{"compound": "L12 PdCu3", "method": "r²SCAN", "volume per atom [A^3/atom]": 12.4, "lab value": "volume 12.56 Å³/atom (diffraction)"}